Calculated properties

When rock-salt KBr (space group Fm-3m) is calculated with DFT-r2SCAN, the calculated band gap is 5.08 eV. In experiments on it, the band gap is 7.5 eV (rock-salt, approximate).
We ran HSE06@PBE on InAlP2 (indium aluminum phosphide) (space group #156) ((0001) in-plane biaxial strain of -1.6%) and found that its calculated band gap is 2.02 eV. In the lab, In0.5Al0.5P (zincblende random alloy, F-43m) shows a smallest direct gap of 2.6 eV (film, low-temperature optical absorption).
When cadmium diarsenide (space group #98) (pressure: 1.5 GPa) is calculated with WC, the calculated band gap is 0.23 eV. When CdAs2 (I4122) at ambient pressure is measured, the band gap is 1.0 eV (298 K).
We ran DFT-r2SCAN on alpha-hafnium ((0001) in-plane biaxial strain of +2%) and found that its resistivity from phonons at 300 K (in the basal plane) is 29.90 μΩ cm, its resistivity from phonons at 300 K (along c) is 30.06 μΩ cm, its electron-phonon coupling constant λ is 0.425 and its electrons' mean free path at 300 K is 4.915 nm. As measured, unstrained Hf (P63/mmc) has an electron–phonon coupling constant of 0.34 (by McMillan's formula). As measured, unstrained Hf (hexagonal, P63/mmc) has a resistivity of 32 μΩ cm (single crystal, in the basal plane, 273 K) and a resistivity of 32.7 μΩ cm (single crystal, along c, 273 K).
When B3 aluminium phosphide is calculated with DFT-PBEsol, the density is 2.350 g/cm³, the mean distance to the nearest neighbour is 2.369 Å, the lattice constant a is 5.471 Å and the mean distance from the Al site to its 4 nearest neighbours is 2.369 Å. In experiments on AlP (F-43m), the density is 2.42 g/cm³ and a = 5.451 Å (sphalerite, 298 K).
When germanium carbide (space group #166) ((0001) in-plane biaxial strain of -1.2%) is calculated with PBEsol on HSE06 bands+SOC (remark: doubtful), the electron mobility at 300 K (normal to the strained plane) is 704.5 cm²/(V s), the hole mobility at 300 K (mean over directions) is 555.4 cm²/(V s), the hole mobility at 300 K (in the strained plane, on average) is 780.5 cm²/(V s) and the hole mobility at 300 K (normal to the strained plane) is 105.2 cm²/(V s).
We ran PET-OMat-S (machine-learned potential) on AuCu3-type YIn3 (space group Pm-3m) (+1% biaxial strain in the (001) plane, other dimensions held) and found that its lowest optical phonon at the zone centre (negative if imaginary) is 82.51 cm⁻¹.
When As1 B2 Sb1 (space group #115) ((100) in-plane biaxial strain of +1%) is calculated with DFT-PBEsol, the shear modulus (Hill average) is 100.2 GPa, the Young's modulus (Hill average) is 231.4 GPa, the energy relative to the unstrained cell is 2.817 meV/atom, the mean in-plane stress, positive in tension is 2.912 GPa and the Poisson's ratio (Hill average) is 0.155.
We ran HSE06@PBE on ZrPtGe (zirconium platinum germanide) (space group #216) and found that its calculated smallest direct gap is 2.454 eV.
We ran LAK on KYTe2 (space group R-3m) (on the lattice of KLaTe2) and found that its hole mass (harmonic mean over directions) is 0.540 m_e.
We ran HSE06@PBE on rutile stannic oxide (pressure: 12 GPa) and found that its calculated band gap is 3.38 eV. Measurements on SnO2 (P42/mnm) find a band gap of 3.6 eV (n-type).
When fluorite-type lanthanum dihydride ((001) plane strained biaxially by +1%, remaining dimensions unchanged) is calculated with PET-MAD-S 1.6 (machine-learned potential), the energy relative to the unstrained cell is 1.018 meV/atom and the mean in-plane stress, positive in tension is 1.083 GPa.
When B1 sodium bromide is calculated with DFT-PBE, the Poisson's ratio (Hill average) is 0.257, the longitudinal speed of sound in a polycrystal is 3.331 km/s, the transverse speed of sound in a polycrystal is 1.905 km/s and the elastic Debye temperature is 208.5 K. When it is measured, the Poisson's ratio is 0.26 (cubic, 293 K, polycrystal average from single-crystal data), the longitudinal speed of sound is 3.28 km/s (at 298 K), the transverse speed of sound is 1.885 km/s (298 K) and the Debye temperature is 225 K (from elastic constants at 4.2 K).
We ran DFT-r2SCAN on kotulskite (palladium monotelluride) (space group #194) ((0001) in-plane biaxial strain of +0.75%) and found that its density of states within about 0.2 eV of the Fermi level is 0.505 states/eV per atom, its mean Fermi velocity is 5.798 10⁵ m/s, its Drude plasma energy (mean over directions) is 5.669 eV, its Drude plasma energy (in the basal plane) is 5.153 eV, its Drude plasma energy (along c) is 6.580 eV and its resistivity times mean free path, ρλ (mean over directions) is 10.19 10⁻¹⁶ Ω m².
We ran DFT-PBEsol on beryllium (space group #194) (uniaxial strain ∥ [0001]: +2.4%) and found that its volume is 8.0 Å³/atom. Experiment gives unstrained Be (P63/mmc) a volume of 8.11 Å³/atom (diffraction).
When B4As3N (space group P-43m) is calculated with PET-OMAD-S (machine-learned potential), the bulk modulus is 173 GPa.